Q: What does DFT-PBE give for orthorhombic AlCuTi2 [#47]?
A: The density of states within about 0.2 eV of the Fermi energy is 1.013 states/eV per atom.

Q: What does DFT-PBEsol give for trigonal copper aluminum ditelluride [#156] (at 4 GPa)?
A: The cell volume per atom is 25.4 Å³ per atom.

Q: What does PET-OMat-S (machine-learned potential) give for trigonal Si3C2Ge [#156]?
A: The bulk modulus B is 134 GPa.

In the lab, KSb2 (C2/m) shows a = 14.176, b = 4.242, c = 7.093 Å (295 K, Guinier powder X-ray diffraction, on the paper's own axes).
Q: What does DFT-r2SCAN give for monoclinic KSb2 [#12]?
A: The density ρ is 4.022 g cm⁻³, the mean nearest-neighbor separation is 3.117 angstrom, the a-axis lattice constant is 13.46 angstrom, the lattice parameter b is 4.169 angstrom, the c-axis lattice parameter is 8.569 angstrom and the conventional unit cell angle β is 104.0 degrees.